When Ca3Zn5O8 (P3m1) is calculated with PET-MAD-S 1.6 (machine-learned potential), the shear modulus (Hill average) is 20.60 GPa, the Young's modulus (Hill average) is 58.17 GPa, the elastic constant C11 is 152.4 GPa, the elastic constant C12 is 92.63 GPa, the elastic constant C13 is 89.10 GPa and the elastic constant C33 is 147.5 GPa.
We ran optPBE-vdW on MgNY3 (Pmmm) and found that its density of states within about 0.2 eV of the Fermi level is 0.779 states/eV per atom.
When ordered GaP0.6Sb0.4 (R3m) (+1.6% uniaxial strain along [11-20]) is calculated with HSE06, the calculated band gap is 0.3 eV.
When Re4S4SeTe3 (R3m) (+0.5% biaxial strain in the (0001) plane) is calculated with PET-OMat-S (machine-learned potential), the lowest optical phonon at the zone centre (negative if imaginary) is 96.44 cm⁻¹.
We ran LDA on Au7Fe (Fm-3m) (remark: not the ground state) and found that its magnetic moment is 0.4 μB per atom.
We ran r2SCAN on At2Cs2KNaO (Immm) and found that its mean distance from K to its 2 nearest neighbours is 2.961 Å.
We ran r2SCAN on orthorhombic InO3Y (+1.6% biaxial strain in the (010) plane, other dimensions held) and found that its mean distance to the nearest neighbour is 2.186 Å, its shortest distance from In to its first shell of neighbours is 2.154 Å and its longest distance from In to its first shell of neighbours is 2.221 Å.
When Ag2AuCl6Rb3 (C2/m) is calculated with PBEsol, the elastic Debye temperature is 60.61 K.
We ran r2SCAN+D3(BJ) on F5N2P (P1) (remark: doubtful) and found that its electron effective mass is 3.14 electron masses.
When C2H6Zn (P21/c) (at 0.5 GPa) is calculated with rVV10, the calculated band gap is 4.1 eV.
We ran r2SCAN+D3(BJ)-ATM on K2ScF5 (P4/mmm) and found that its formation energy is -3.7 eV per atom.
We ran rVV10 on Bi2ClH2I3 (P3m1) and found that its lowest optical phonon at the zone centre (negative if imaginary) is -139.3 cm⁻¹.
We ran PET-OMat-S (machine-learned potential) on AgInSe2 (P2/m) (remark: without LO-TO splitting) and found that its highest zone-center phonon is 198 cm⁻¹. Measurements on AgInSe2 (I-42d) find a highest zone-centre phonon of 219 cm⁻¹ (single crystal, polarised far-infrared reflectivity at room temperature).
We ran revTPSS on Li5Pd (P-62m) and found that its formation energy is -0.1 eV per atom.
We ran r2SCAN on NbO7Sc2Si (Cm) (on the lattice of Sc2NbVO7) (remark: doubtful: a missing or small moment may come from starting with too little spin, or none) and found that its density of states within about 0.4 eV of the Fermi level is 0.383 states/eV per atom.
We ran PBEsol on BGa2Ru2Y (P4/mmm) (remark: without LO-TO splitting) and found that its highest zone-center phonon is 604 cm⁻¹.